First-principles data

At the SevenNet-l3i5 (machine-learned potential) level, Cu3In2AlO6 (P-3m1) ((10-10) in-plane biaxial strain of -1%) shows an atomic volume of 13 Å^3/atom.
According to PBE+U, MgPbO2 (P4mm) (at 3 GPa) has an atomic volume of 16 Å^3/atom.
At the GGA-PBEsol level, Ta2CrC2 (R-3m) (no spin) shows an electronic DOS in a window of about ±0.4 eV centered on the Fermi energy of 0.852 states/eV per atom and an energy relative to the FM-initialized state of 147.3 meV per Cr atom.
At the PET-OMat-S (machine-learned potential) level, NbSnBi (Cc) shows a lowest Γ-point phonon frequency excluding acoustic modes (imaginary reported as negative) of 51.44 cm⁻¹.
At the LDA level, cadmium metastannate (CdSnO3) (C2/m) ((001) in-plane biaxial strain of -2%) shows a mean in-plane normal stress in the tension-positive convention of -2.463 GPa.
At the HSE level, YCu2InO4 (P-3m1) shows a theoretical lowest direct bandgap of 2.812 eV.
According to vdW-DF2, InCrO3 (R3c) ((10-10) in-plane biaxial strain of -2%) has a net spin moment of 0.6 μ_B/atom.
At the GGA-PBE level, LiMnF3 (R-3c) (remark: not the ground state) shows an atomic volume of 12 Å^3/atom.
According to LDA, SnReS4 (P3m1) has an electronic DOS in a window of about ±0.2 eV centered on the Fermi energy of 0.493 states/eV per atom, a near-E_F spin polarization of 56.87 % and a maximum spin magnetic moment on a single atom of 0.541 Bohr magnetons.
At the HSE03 level, Na3FeO4 (Pmn21) shows a net spin moment of 0.4 μ_B/atom.
At the PET-MAD-S 1.6 (machine-learned potential) level, Ge5Si (P3m1) ((0001) in-plane biaxial strain of +2%) (remark: without LO-TO splitting) shows an ω_max(Γ) of 384 cm⁻¹.
Experiment gives unstrained Na2Cu4S3 (C2/m) a volume of 16.50 Å³/atom (diffraction). According to r²SCAN, Na2Cu4S3 (C2/m) ((010) in-plane biaxial strain of -1.2%) has an atomic volume of 16 Å^3/atom.